Calculated properties

When MgZnO2 (R-3m) is calculated with MACE-MPA-0 (machine-learned potential), the shear modulus (Hill average) is 76.31 GPa, the Young's modulus (Hill average) is 197.6 GPa and the energy relative to the Pmc21 structure is 42.30 meV/atom.
We ran MACE-MPA-0 (machine-learned potential) on orthorhombic SnSeO4 (Pnma) and found that its shear modulus (Hill average) is 8.69 GPa, its Young's modulus (Hill average) is 22.78 GPa, its Poisson's ratio (Hill average) is 0.311, its longitudinal speed of sound in a polycrystal is 2.728 km/s, its transverse speed of sound in a polycrystal is 1.430 km/s and its elastic Debye temperature is 185.0 K.
We ran SevenNet-0 (machine-learned potential) on zinc-blende Sn0.5Ge0.5 and found that its shear modulus (Hill average) is 11.67 GPa, its Young's modulus (Hill average) is 31.98 GPa, its elastic constant C11 is 56.50 GPa, its elastic constant C12 is 33.53 GPa and its elastic constant C44 is 11.79 GPa.
We ran PBE+D3(BJ) on cubic Sr3NBi (Pm-3m) and found that its shear modulus (Hill average) is 38.98 GPa, its Young's modulus (Hill average) is 90.86 GPa, its elastic constant C11 is 97.77 GPa, its elastic constant C12 is 18.98 GPa, its elastic constant C44 is 38.71 GPa and its Poisson's ratio (Hill average) is 0.165.
We ran SevenNet-l3i5+D3(BJ) (machine-learned potential) on rhombohedral Zn2HfGeO6 (R3) and found that its shear modulus (Hill average) is 84.73 GPa, its Young's modulus (Hill average) is 222.5 GPa, its elastic constant C11 is 340.9 GPa, its elastic constant C12 is 161.1 GPa, its elastic constant C13 is 133.7 GPa and its elastic constant C33 is 266.1 GPa.
We ran PET-OMat-S (machine-learned potential) on RuPd2NiSi8 (Cm) and found that its shear modulus (Hill average) is 18.96 GPa, its Young's modulus (Hill average) is 54.36 GPa, its Poisson's ratio (Hill average) is 0.434, its longitudinal speed of sound in a polycrystal is 5.454 km/s, its transverse speed of sound in a polycrystal is 1.866 km/s and its elastic Debye temperature is 255.1 K.
When Cd2Hg2ZnSe5 (Imm2) is calculated with Stillinger-Weber (force field), the shear modulus (Hill average) is 24.81 GPa, the Young's modulus (Hill average) is 64.70 GPa, the Poisson's ratio (Hill average) is 0.304, the longitudinal speed of sound in a polycrystal is 3.617 km/s, the transverse speed of sound in a polycrystal is 1.920 km/s and the elastic Debye temperature is 213.5 K.
We ran SevenNet-l3i5 (machine-learned potential) on rhombohedral Mn2SnTiO6 (R3) and found that its shear modulus (Hill average) is 48.21 GPa, its Young's modulus (Hill average) is 131.0 GPa, its elastic constant C11 is 255.9 GPa, its elastic constant C12 is 141.7 GPa, its elastic constant C13 is 103.0 GPa and its elastic constant C33 is 206.5 GPa.
We ran MACE-MPA-0 (machine-learned potential) on Cu (Fm-3m) and found that its shear modulus (Hill average) is 45.75 GPa, its Young's modulus (Hill average) is 122.9 GPa, its elastic constant C11 is 157.6 GPa, its elastic constant C12 is 117.4 GPa and its elastic constant C44 is 78.57 GPa. Experimentally, Cu (Fm-3m) has a shear modulus of 48 GPa (polycrystal, 293 K), a Young's modulus of 117 GPa (hard temper), a C11 of 170 GPa (fcc), a C12 of 123.9 GPa (single crystal, 293 K, adiabatic) and a C44 of 75.3 GPa (fcc).
We ran SevenNet-l3i5 (machine-learned potential) on rhombohedral CoCu2Al2 (R3m) and found that its shear modulus (Hill average) is 53.88 GPa, its Young's modulus (Hill average) is 146.2 GPa, its elastic constant C11 is 242.6 GPa, its elastic constant C12 is 142.3 GPa, its elastic constant C13 is 112.7 GPa and its elastic constant C33 is 308.4 GPa.
When hexagonal ordered Si0.5Ge0.5 (P6_3/mmc) is calculated with PET-MAD-S 1.6 (machine-learned potential), the shear modulus (Hill average) is 32.68 GPa, the Young's modulus (Hill average) is 86.79 GPa, the energy relative to the P-6m2 structure is 470.6 meV/atom, the Poisson's ratio (Hill average) is 0.328, the longitudinal speed of sound in a polycrystal is 5.205 km/s and the transverse speed of sound in a polycrystal is 2.633 km/s.
We ran PET-OMat-S+D3(BJ) (machine-learned potential) on monoclinic HfSnCl8 (P2) and found that its shear modulus (Hill average) is 6.09 GPa, its Young's modulus (Hill average) is 15.44 GPa and its Poisson's ratio (Hill average) is 0.268.
We ran MACE-MPA-0 (machine-learned potential) on tetragonal CaCdHg6S8 (P-42m) and found that its shear modulus (Hill average) is 12.44 GPa, its Young's modulus (Hill average) is 34.26 GPa, its elastic constant C11 is 55.34 GPa, its elastic constant C12 is 42.03 GPa, its elastic constant C13 is 41.85 GPa and its elastic constant C33 is 56.23 GPa.
We ran PBEsol+D3(BJ) on zinc-blende CuCl (F-43m) (started as zinc blende) and found that its shear modulus (Hill average) is 5.51 GPa, its Young's modulus (Hill average) is 16.08 GPa, its energy relative to the wurtzite structure is 0.22 meV/atom, its Poisson's ratio (Hill average) is 0.460 and its longitudinal speed of sound in a polycrystal is 4.063 km/s. In the lab, it shows a shear modulus of 8.9 GPa, a Young's modulus of 24.8 GPa, a Poisson's ratio of 0.396 (zincblende, Hill average from single-crystal stiffnesses, ultrasonic pulse) and a longitudinal speed of sound of 3.512 km/s (zincblende, Hill average from single-crystal stiffnesses, ultrasonic pulse).
We ran PET-MAD-S 1.6 (machine-learned potential) on rhombohedral Hg2Cd3S4Se (R3m) and found that its shear modulus (Hill average) is 13.67 GPa, its Young's modulus (Hill average) is 37.94 GPa, its elastic constant C11 is 75.54 GPa, its elastic constant C12 is 49.75 GPa, its elastic constant C13 is 42.68 GPa and its elastic constant C33 is 84.32 GPa.
When Hg5S3SeTe (R3m) is calculated with Stillinger-Weber (force field), the shear modulus (Hill average) is 18.97 GPa, the Young's modulus (Hill average) is 51.26 GPa, the elastic constant C11 is 82.75 GPa, the elastic constant C12 is 44.60 GPa, the elastic constant C13 is 42.93 GPa and the elastic constant C33 is 91.47 GPa.
We ran MACE-MPA-0 (machine-learned potential) on tetragonal Hf5CN4 (I4/m) and found that its shear modulus (Hill average) is 163.2 GPa, its Young's modulus (Hill average) is 412.8 GPa, its elastic constant C11 is 523.7 GPa, its elastic constant C12 is 175.1 GPa, its elastic constant C13 is 167.7 GPa and its elastic constant C33 is 564.9 GPa.
We ran SevenNet-0 (machine-learned potential) on monoclinic In2Sc3Al3N8 (Cm) and found that its shear modulus (Hill average) is 61.61 GPa, its Young's modulus (Hill average) is 163.2 GPa, its Poisson's ratio (Hill average) is 0.325, its longitudinal speed of sound in a polycrystal is 7.405 km/s, its transverse speed of sound in a polycrystal is 3.773 km/s and its elastic Debye temperature is 530.3 K.
We ran EAM (force field) on hcp Au (P6_3/mmc) and found that its shear modulus (Hill average) is 28.43 GPa, its Young's modulus (Hill average) is 80.69 GPa, its elastic constant C11 is 211.8 GPa, its elastic constant C12 is 155.7 GPa, its elastic constant C13 is 132.5 GPa and its elastic constant C33 is 228.4 GPa. In experiments on Au (Fm-3m), the shear modulus is 28 GPa (hard). In experiments on Au (fcc, Fm-3m), the Young's modulus is 80 GPa (298 K).
We ran r2SCAN on tetragonal AgInTe2 (P-4m2) and found that its shear modulus (Hill average) is 14.19 GPa, its Young's modulus (Hill average) is 38.17 GPa, its energy relative to the I-42d structure is 9.66 meV/atom, its Poisson's ratio (Hill average) is 0.344 and its transverse speed of sound in a polycrystal is 1.560 km/s. In the lab, AgInTe2 (I-42d) shows a transverse speed of sound of 1.5 km/s (at room temperature, by ultrasonic pulse-echo, on a polycrystal).
We ran MACE-MPA-0 (machine-learned potential) on L12 TiPt3 and found that its shear modulus (Hill average) is 112.0 GPa, its Young's modulus (Hill average) is 292.4 GPa, its elastic constant C11 is 370.4 GPa, its elastic constant C12 is 190.7 GPa, its elastic constant C44 is 129.8 GPa and its Poisson's ratio (Hill average) is 0.305.
We ran PBEsol on monoclinic RuNiSi2 (P2_1) (remark: doubtful) and found that its shear modulus (Hill average) is 106.1 GPa, its Young's modulus (Hill average) is 276.3 GPa, its Poisson's ratio (Hill average) is 0.302, its longitudinal speed of sound in a polycrystal is 7.063 km/s, its transverse speed of sound in a polycrystal is 3.763 km/s and its elastic Debye temperature is 547.3 K.
We ran SevenNet-0 (machine-learned potential) on rhombohedral CsTlPb2F6 (R3) and found that its shear modulus (Hill average) is 9.59 GPa, its Young's modulus (Hill average) is 25.86 GPa, its elastic constant C11 is 45.32 GPa, its elastic constant C12 is 29.29 GPa, its elastic constant C13 is 21.25 GPa and its elastic constant C33 is 30.70 GPa.
When monoclinic RhCoCuNi (C2) is calculated with SevenNet-0 (machine-learned potential), the shear modulus (Hill average) is 59.92 GPa, the Young's modulus (Hill average) is 163.7 GPa, the highest zone-centre vibration of the computed cell is 256.8 cm⁻¹ and the energy relative to the Pmm2 order with 50% unlike pairs is 3.010 meV/atom.